Simulation summary

## Ta2NbSb (P42/mmc)
rev-vdW-DF2 results
density of states within about 0.4 eV of the Fermi level: 0.585 states/eV per atom

## Pd3CuO (Pm-3m, cubic)
HSE06 hybrid DFT results
density of states within about 0.4 eV of the Fermi level: 0.329 states/eV per atom

## MnAl2Ge(001) surface (Cmcm, orthorhombic), film thickness 7.9 Å
r2SCAN meta-GGA results
remark: doubtful: it includes the strain energy of another functional's geometry
surface energy: 1.6 J/m2

## RbLuO2 (P63/mmc), neutral O vacancy, 32-atom cell, from the pure elements
r2SCAN meta-GGA results
formation energy: 7.1 eV

## YbAuIn2 (Cmcm, orthorhombic)
DFT (PBEsol) results
volume: 23 Å³/atom
lab value: volume = 23.16 Å³/atom (diffraction)

## Cu2ZnSiSe2Te2 (C2, monoclinic), Sb incorporated on the Si sublattice (SbSi), sublattice concentration 1/4
r2SCAN+SOC results
remark: doubtful: it includes the strain energy of another functional's geometry
substitution energy: 1.1 eV

## Co3Zn (P-6m2), Ni substituting for Co (next to 12 Co), 8.33% Ni
PBEsol+SOC results
density of states within about 0.4 eV of the Fermi level: 0.977 states/eV per atom
net spin moment of the cell: 16.78 μB
largest spin moment on one atom: 1.586 μB
largest orbital moment on one atom, in size: 0.074 μB

## Cd3Zn2S4Te (C2), Ag substituting for Cd (site 1 of 3), 1 in 9
HSE06 hybrid DFT results
remark: doubtful: a missing or small moment may come from starting with too little spin, or none
net spin moment of the cell: 0.000 μB
largest spin moment on one atom: 0.000 μB